Ti4GeC2Se [P-6m2] by r2SCAN meta-GGA → nearest neighbours (Ti–C) 2.14 Å, nearest neighbours (Ti–Se) 2.60 Å, nearest neighbours (Ti–Ge) 2.75 Å
C8H10Br2N6Zn [P-1] by r²SCAN+rVV10 → electrons per atom (filled shells, Zn 3d) 10, band centre from the valence band top (filled shells, Zn 3d) -5.43 eV, electrons per atom (filled shells, C 2p) 2.6, band centre from the valence band top (filled shells, C 2p) -5.63 eV, electrons per atom (filled shells, N 2p) 3.9, band centre from the valence band top (filled shells, N 2p) -4.84 eV
C4ScTa2Zr [No. 139] by r2SCAN meta-GGA → resistivity times mean free path along worst axis 15.7 ×10⁻¹⁶ Ω m²
GaLa2Ru2Sn [No. 8] by r2SCAN meta-GGA (remark: metallic, and in good metals electrons carry most of the heat) → bulk over shear modulus 2.05, longitudinal sound speed 3.86 km/s, transverse sound speed 2.10 km/s, mean sound speed 2.34 km/s, Debye temperature 245 K, minimum lattice thermal conductivity 0.56 W/(m K)
CFeNa2O7P [No. 11] by r²SCAN+U → Curie Weiss temperature -39 K
C2GeInMn4 [No. 187] by r2SCAN meta-GGA → mean Bader basin volume (Mn) 9.9 Å³, mean Bader basin volume (In) 20.4 Å³, mean Bader basin volume (Ge) 16.9 Å³, mean Bader basin volume (C) 10.1 Å³
IrSiU [No. 62] by r2SCAN meta-GGA → shear modulus 59.7 GPa, Young's modulus 160 GPa, Poisson ratio 0.34, density 13.8 g/cm³, hydrostatic bulk modulus 158 GPa, universal anisotropy index 0.20
Na3Cr(PO4)2 [C2/m] by r²SCAN+U → net magnetic moment 0.00 μB per atom [experimental value: Na3Cr(PO4)2 (C2/c): saturation moment per atom = 0.2071 μB (powder, in a saturating field, 1.6 K, pulsed-field magnetisation scaled to SQUID data)]
AgBiCsRb [No. 11] by r²SCAN+rVV10 → electron density of states mass 0.24 m_e, effective density of conduction states at 300 K 3e+18 per cm³, distance to the next conduction band 0.06 eV, hole mass 3.0 m_e, hole density of states mass 5.6 m_e, effective density of valence states at 300 K 3.4e+20 per cm³
BiBr6MgTl [No. 163] by r²SCAN+rVV10 → electrons per atom (filled shells, Br 4p) 5.5, band centre from the valence band top (filled shells, Br 4p) -1.87 eV
F2O5Rb3U2 [No. 63] by r²SCAN+U → effective density of valence states at 300 K 4.8e+20 per cm³, distance to the next valence band of its spin 0.00 eV, distance to the valence top of the other spin 1.33 eV
ClCrTe [No. 156] by r²SCAN+rVV10 shifted to the HSE06 gap → theoretical onset above band gap 1.23 eV, onset of direct absorption at 10 per μm 2.32 eV, direct absorption at 589 nm 0.028 per μm, efficiency of an ideal solar cell 0.5 μm thick by direct absorption 6.5 %